First-principles data

[RPBE] rocksalt lead telluride (space group Fm-3m, #225): cell volume per atom = 36.8 Å^3/atom [lab value: volume 29.18 Å³/atom (diffraction)]
[r2SCAN0] antifluorite magnesium plumbide: cell volume per atom = 26.1 Å^3/atom [lab value: volume 26.38 Å³/atom (293 K, diffraction)]
[PBE0] Ta3N5 (space group Cmcm): cell volume per atom = 12.7 Å^3/atom [lab value: volume 12.82 Å³/atom (diffraction)]
[BEEF-vdW] tetragonal Na₅Al₃F₁₄ (space group P4/mnc, #128): cell volume per atom = 12.4 Å^3/atom [lab value: volume 11.63 Å³/atom (diffraction)]